DFT results

1. Al3 Au2 Y1 [C2/m]: r2SCAN meta-GGA Drude plasma frequency 3.82 eV, Fermi-surface rms average of vF 5.99 ×10⁵ m/s, interconnect figure of merit ρλ 21.9 ×10⁻¹⁶ Ω m², lowest plasma frequency ωp 2.64 eV, max. plasma freq. 5.29 eV, ρ0λ along the best axis 12.1 ×10⁻¹⁶ Ω m²
2. Al1 La1 Ni1 Pd1 [P-3m1]: r2SCAN meta-GGA Drude plasma frequency 4.34 eV, Fermi-surface rms average of vF 5.11 ×10⁵ m/s, interconnect figure of merit ρλ 14.0 ×10⁻¹⁶ Ω m², lowest plasma frequency ωp 3.28 eV, max. plasma freq. 4.79 eV, ρ0λ along the best axis 11.9 ×10⁻¹⁶ Ω m²
3. B5 Ru3 Sr2 [C2]: r2SCAN meta-GGA Drude plasma frequency 2.60 eV, Fermi-surface rms average of vF 3.78 ×10⁵ m/s, interconnect figure of merit ρλ 28.6 ×10⁻¹⁶ Ω m², lowest plasma frequency ωp 1.83 eV, max. plasma freq. 3.14 eV, ρ0λ along the best axis 19.6 ×10⁻¹⁶ Ω m²
4. As3 Au1 Sn4 [R3m]: r2SCAN+rVV10 Drude plasma frequency 2.65 eV, Fermi-surface rms average of vF 5.89 ×10⁵ m/s, interconnect figure of merit ρλ 45.3 ×10⁻¹⁶ Ω m², lowest plasma frequency ωp 1.20 eV, max. plasma freq. 3.14 eV, ρ0λ along the best axis 33.3 ×10⁻¹⁶ Ω m²
5. In4 Pt1 Rh1 [P4/mmm]: r2SCAN meta-GGA Drude plasma frequency 6.96 eV, Fermi-surface rms average of vF 9.61 ×10⁵ m/s, interconnect figure of merit ρλ 10.1 ×10⁻¹⁶ Ω m², lowest plasma frequency ωp 6.74 eV, max. plasma freq. 7.07 eV, ρ0λ along the best axis 9.78 ×10⁻¹⁶ Ω m²
6. Mg11 Pd1 Y1 [C2/m]: r2SCAN meta-GGA Drude plasma frequency 4.53 eV, Fermi-surface rms average of vF 5.90 ×10⁵ m/s, interconnect figure of merit ρλ 15.5 ×10⁻¹⁶ Ω m², lowest plasma frequency ωp 4.41 eV, max. plasma freq. 4.77 eV, ρ0λ along the best axis 15.0 ×10⁻¹⁶ Ω m²
7. Al1 Bi1 Se2 [C2/c]: r2SCAN+rVV10 Drude plasma frequency 4.28 eV, Fermi-surface rms average of vF 12.5 ×10⁵ m/s, interconnect figure of merit ρλ 33.6 ×10⁻¹⁶ Ω m², lowest plasma frequency ωp 0.72 eV, max. plasma freq. 5.46 eV, ρ0λ along the best axis 20.7 ×10⁻¹⁶ Ω m²
8. MgCu2-type SrPt2: r2SCAN meta-GGA Drude plasma frequency 4.44 eV, Fermi-surface rms average of vF 4.66 ×10⁵ m/s, interconnect figure of merit ρλ 12.8 ×10⁻¹⁶ Ω m²
9. Cu9 Mg1 Y2 [R-3m]: r2SCAN meta-GGA Drude plasma frequency 3.90 eV, Fermi-surface rms average of vF 4.32 ×10⁵ m/s, interconnect figure of merit ρλ 15.3 ×10⁻¹⁶ Ω m², lowest plasma frequency ωp 3.75 eV, max. plasma freq. 4.17 eV, ρ0λ along the best axis 13.7 ×10⁻¹⁶ Ω m²
10. Cl6 Cu2 K2 Rb1 [C2/m]: r2SCAN+U+rVV10 Drude plasma frequency 0.94 eV, Fermi-surface rms average of vF 1.57 ×10⁵ m/s, interconnect figure of merit ρλ 88.2 ×10⁻¹⁶ Ω m², lowest plasma frequency ωp 0.06 eV, max. plasma freq. 1.63 eV, ρ0λ along the best axis 29.7 ×10⁻¹⁶ Ω m²
11. Ge3 Sb1 Sc8 Te4 [R-3m]: r2SCAN meta-GGA Drude plasma frequency 2.68 eV, Fermi-surface rms average of vF 5.80 ×10⁵ m/s, interconnect figure of merit ρλ 40.2 ×10⁻¹⁶ Ω m², lowest plasma frequency ωp 2.55 eV, max. plasma freq. 2.75 eV, ρ0λ along the best axis 38.9 ×10⁻¹⁶ Ω m²
12. Ni6Cu5Si [Cmmm]: r2SCAN meta-GGA Drude plasma frequency 4.00 eV, Fermi-surface rms average of vF 4.72 ×10⁵ m/s, interconnect figure of merit ρλ 15.3 ×10⁻¹⁶ Ω m², lowest plasma frequency ωp 3.74 eV, max. plasma freq. 4.34 eV, ρ0λ along the best axis 12.9 ×10⁻¹⁶ Ω m²
13. niobium diselenide (NbSe2) [R-3m]: r2SCAN+rVV10 Drude plasma frequency 4.06 eV, Fermi-surface rms average of vF 4.72 ×10⁵ m/s, interconnect figure of merit ρλ 15.1 ×10⁻¹⁶ Ω m², lowest plasma frequency ωp 1.75 eV, max. plasma freq. 4.81 eV, ρ0λ along the best axis 11.1 ×10⁻¹⁶ Ω m² [lab value: NbSe2 (P63/mmc): plasma energy = 1.21 eV (along c, conductivity sum rule to 8)]
14. Mg6AgGa5 [Cmmm]: r2SCAN meta-GGA Drude plasma frequency 7.76 eV, Fermi-surface rms average of vF 11.5 ×10⁵ m/s, interconnect figure of merit ρλ 10.1 ×10⁻¹⁶ Ω m², lowest plasma frequency ωp 7.48 eV, max. plasma freq. 8.02 eV, ρ0λ along the best axis 9.62 ×10⁻¹⁶ Ω m²
15. Fe2P3S [Pm]: r2SCAN meta-GGA Drude plasma frequency 2.10 eV, Fermi-surface rms average of vF 3.50 ×10⁵ m/s, interconnect figure of merit ρλ 39.5 ×10⁻¹⁶ Ω m², lowest plasma frequency ωp 1.37 eV, max. plasma freq. 2.86 eV, ρ0λ along the best axis 21.0 ×10⁻¹⁶ Ω m²
16. In3 Te1 [Imma]: r2SCAN+rVV10 Drude plasma frequency 4.78 eV, Fermi-surface rms average of vF 8.05 ×10⁵ m/s, interconnect figure of merit ρλ 18.4 ×10⁻¹⁶ Ω m², lowest plasma frequency ωp 4.25 eV, max. plasma freq. 5.29 eV, ρ0λ along the best axis 15.0 ×10⁻¹⁶ Ω m²
17. Ce8 Mn1 S17 [C2/m]: r2SCAN meta-GGA Drude plasma frequency 0.40 eV, Fermi-surface rms average of vF 0.52 ×10⁵ m/s, interconnect figure of merit ρλ 195 ×10⁻¹⁶ Ω m², lowest plasma frequency ωp 0.17 eV, max. plasma freq. 0.48 eV, ρ0λ along the best axis 126 ×10⁻¹⁶ Ω m²
18. Au6 Mn1 Zr1 [C2/m]: r2SCAN meta-GGA Drude plasma frequency 4.34 eV, Fermi-surface rms average of vF 5.97 ×10⁵ m/s, interconnect figure of merit ρλ 16.6 ×10⁻¹⁶ Ω m², lowest plasma frequency ωp 3.79 eV, max. plasma freq. 4.84 eV, ρ0λ along the best axis 13.3 ×10⁻¹⁶ Ω m²
19. As2 Bi1 Mn1 O8 [I-4m2]: r2SCAN+U Drude plasma frequency 2.19 eV, Fermi-surface rms average of vF 2.69 ×10⁵ m/s, interconnect figure of merit ρλ 29.3 ×10⁻¹⁶ Ω m², lowest plasma frequency ωp 0.42 eV, max. plasma freq. 2.67 eV, ρ0λ along the best axis 19.8 ×10⁻¹⁶ Ω m²
20. Y4PtAsSe2 [P2/m]: r2SCAN meta-GGA Drude plasma frequency 2.68 eV, Fermi-surface rms average of vF 3.34 ×10⁵ m/s, interconnect figure of merit ρλ 24.4 ×10⁻¹⁶ Ω m², lowest plasma frequency ωp 2.26 eV, max. plasma freq. 2.92 eV, ρ0λ along the best axis 20.6 ×10⁻¹⁶ Ω m²
21. Sr2IrBiN [P4/mmm]: r2SCAN+rVV10 Drude plasma frequency 4.95 eV, Fermi-surface rms average of vF 7.24 ×10⁵ m/s, interconnect figure of merit ρλ 16.1 ×10⁻¹⁶ Ω m², lowest plasma frequency ωp 2.29 eV, max. plasma freq. 7.94 eV, ρ0λ along the best axis 6.88 ×10⁻¹⁶ Ω m²
22. In1 Te3 Y4 [Cmmm]: r2SCAN+rVV10 Drude plasma frequency 3.43 eV, Fermi-surface rms average of vF 5.97 ×10⁵ m/s, interconnect figure of merit ρλ 26.4 ×10⁻¹⁶ Ω m², lowest plasma frequency ωp 3.29 eV, max. plasma freq. 3.55 eV, ρ0λ along the best axis 24.5 ×10⁻¹⁶ Ω m²
23. Fe3Ni2Ir [Cmmm]: r2SCAN meta-GGA Drude plasma frequency 4.03 eV, Fermi-surface rms average of vF 3.11 ×10⁵ m/s, interconnect figure of merit ρλ 10.4 ×10⁻¹⁶ Ω m², lowest plasma frequency ωp 1.72 eV, max. plasma freq. 5.00 eV, ρ0λ along the best axis 7.07 ×10⁻¹⁶ Ω m²
24. Ag1 Ga5 Sc6 [Cmmm]: r2SCAN meta-GGA Drude plasma frequency 2.57 eV, Fermi-surface rms average of vF 3.08 ×10⁵ m/s, interconnect figure of merit ρλ 25.0 ×10⁻¹⁶ Ω m², lowest plasma frequency ωp 2.43 eV, max. plasma freq. 2.69 eV, ρ0λ along the best axis 23.7 ×10⁻¹⁶ Ω m²